[HSE06+D3] Ag2HgI4 [I-4]: theoretical Eg^dir = 2.24 eV, density = 6.27 g cm⁻³, signed distance to the hull of all other phases (positive above) = 1 meV per atom [measured: density 6.1 g/cm³ (298 K); Ag2HgI4 (I-4): band gap 2.45 eV (nanostructure, diffuse reflectance)]
[r2SCAN+rVV10] triclinic Tl3SbTe3 [P1]: average volume per atom = 34.6 Å³ per atom
[r2SCAN] monoclinic LiSc2O3 [C2/m]: ratio of the second-largest to the largest principal plasma energy = 0.99, average interband ε2 from 800 to 2500 nm = 1.2, mean absorption cross section per unit volume of a small sphere in water at wavelengths from 700 to 1350 nm = 31.2 μm² per μm³, mean absorption cross section per unit volume of a small sphere in water at wavelengths from 400 to 700 nm = 27.1 μm² per μm³
[r2SCAN] anti-Ruddlesden-Popper Ca4Sb2O [I4/mmm]: density = 3.90 g cm⁻³, signed distance to the hull of all other phases (positive above) = -71 meV per atom, E_coh = 4.18 eV per atom